DFT results

VGaO3 (space group Cmcm), (010) facet, 18.1 Å slab by DFT (r2SCAN) (remark: not the ground state) → maximum site-projected spin moment 1.723 μ_B
LaFe4Cu3O12 (space group Im-3) by hybrid DFT (HSE06) (remark: doubtful) → maximum site-projected spin moment 3.847 μ_B; vs lab value: ordered moment 4 μB (for Fe, 50 K, neutron powder diffraction)
Ba3ScTi2O9 (space group P-3m1) by hybrid DFT (HSE06) → maximum site-projected spin moment 0.215 μ_B
Ca2LaFeO6 (space group R-3) by r²SCAN+rVV10 (remark: not the ground state) → maximum site-projected spin moment 2.553 μ_B
U2O2Cl5 (space group Cmmm) by PBEsol+U → maximum site-projected spin moment 1.578 μ_B
V2Sn2S5Se3 (space group Cm) by HSE06+D3(BJ) (remark: doubtful: the cells may be in different spin or electronic states, so their differences needn't come from the stated change) → maximum site-projected spin moment 1.700 μ_B
Y2Fe3Si (space group P63/mmc), (10-10) facet, 8.8 Å slab by DFT-PBEsol (remark: doubtful: the result may have an error that comes from the set-up or the analysis) → maximum site-projected spin moment 2.073 μ_B
LiOsF6 (space group R-3), (10-10) facet, 4.6 Å slab by WC → maximum site-projected spin moment 2.069 μ_B
CuSeO4 (space group Pnma) by hybrid DFT (HSE06) → maximum site-projected spin moment 0.801 μ_B; vs lab value: ordered moment 0.9 μB (for Cu, 7.2 K)
VMn3Te8, sheet by r²SCAN+rVV10 → maximum site-projected spin moment 3.640 μ_B
TlNiGaF6 (space group P312) by r²SCAN+rVV10 → maximum site-projected spin moment 1.760 μ_B
LiLa2FeO6 (space group R-3) by BLYP (remark: not the ground state) → maximum site-projected spin moment 2.345 μ_B